Calculated properties

* orthorhombic Hf3TiIn in Cmcm, orthorhombic, Ta_Hf (site 2 of 3), x_Ta = 8.33%: TM density of states within about 0.4 eV of the Fermi energy 0.981 states/eV per atom
* hexagonal SrMgZn in P-6m2, hexagonal: r²SCAN+D3(BJ) density of states within about 0.4 eV of the Fermi energy 0.708 states/eV per atom
* rhombohedral BaMg2Au in R3m, rhombohedral, Pd_Au, 1 in every 8 substituted: HSE06 density of states within about 0.4 eV of the Fermi energy 0.584 states/eV per atom
* trigonal HfRhGe in P31m, trigonal: r²SCAN density of states within about 0.4 eV of the Fermi energy 0.529 states/eV per atom
* monoclinic GeSi5C5Sn in Pm, monoclinic, P_Sn, 1 in every 4 substituted: r²SCAN density of states within about 0.4 eV of the Fermi energy 0.094 states/eV per atom
* orthorhombic CuGe3As4 in Pmn2_1, orthorhombic, Ga_As (site 1 of 3), 1 in every 16 substituted: HSE06 density of states within about 0.4 eV of the Fermi energy 0.254 states/eV per atom
* hexagonal HfCo6As4 in P-6m2, hexagonal, P_As (9-fold site), 1 in every 12 substituted: MVS density of states within about 0.4 eV of the Fermi energy 0.714 states/eV per atom
* hexagonal NbC in P-6m2, hexagonal: HSE06 density of states within about 0.4 eV of the Fermi energy 0.599 states/eV per atom, G_Hill 105.9 GPa, modulus of elasticity (Hill average) 283.7 GPa, elastic modulus C11 509.5 GPa, elastic modulus C12 173.2 GPa, elastic modulus C13 137.1 GPa; vs lab value: NbC (Fm-3m): Young's modulus 429 GPa (polycrystal, 300 K, nanoindentation); NbC (cubic, Fm-3m): shear modulus 200 GPa (293 K)